Fe2Ni2Tl [R-3m] / DFT-r2SCAN / volume: 13.5 Å³ per atom
CsPSSe2 [Immm] / DFT-r2SCAN / volume: 34.1 Å³ per atom
Cs2AgTlCl4F2 [I4/mmm] / DFT-r2SCAN / volume: 26.4 Å³ per atom
Pt3SSe5 [R3] / SCAN+rVV10 / volume: 20.9 Å³ per atom
Y3InSc4Te4 [I4mm] / DFT-PBEsol / volume: 24.7 Å³ per atom
PtCo3Ge2 [P4mm] / DFT-HSE06 (remark: doubtful) / volume: 13.7 Å³ per atom
Cd3Se2Te [Imm2] / DFT-r2SCAN / volume: 30.9 Å³ per atom
gamma-Ca2SiO4 [Pnma] / MACE-MPA-0+D3(BJ) (machine-learned potential) / volume: 13.8 Å³ per atom; vs experiment: volume 13.72 Å³/atom (diffraction)
Mg3GeN [Pm-3m] / PET-MAD-S 1.6 (machine-learned potential) / volume: 15.3 Å³ per atom
TaVIr2O8 [Immm] / DFT-r2SCAN / volume: 10.8 Å³ per atom
Ga2O3 [Pbcn] / SevenNet-l3i5 (machine-learned potential) / volume: 9.8 Å³ per atom; vs experiment: Ga2O3 (C2/m): volume 10.44 Å³/atom (273 K, diffraction)
ZrIrP [F-43m] / PET-OMAD-S (machine-learned potential) / volume: 17.8 Å³ per atom
Sn2PbSi5 [P-42m] / DFT (LDA) / volume: 24.5 Å³ per atom
InGeTe2 [R-3m], +1.5% (0001) biaxial strain / DFT-r2SCAN / volume: 28.7 Å³ per atom
NiV [Pm-3m] / DFT-PBEsol / volume: 11.9 Å³ per atom
CaPd2Au4 [I4/mmm] / DFT-PBEsol / volume: 18.0 Å³ per atom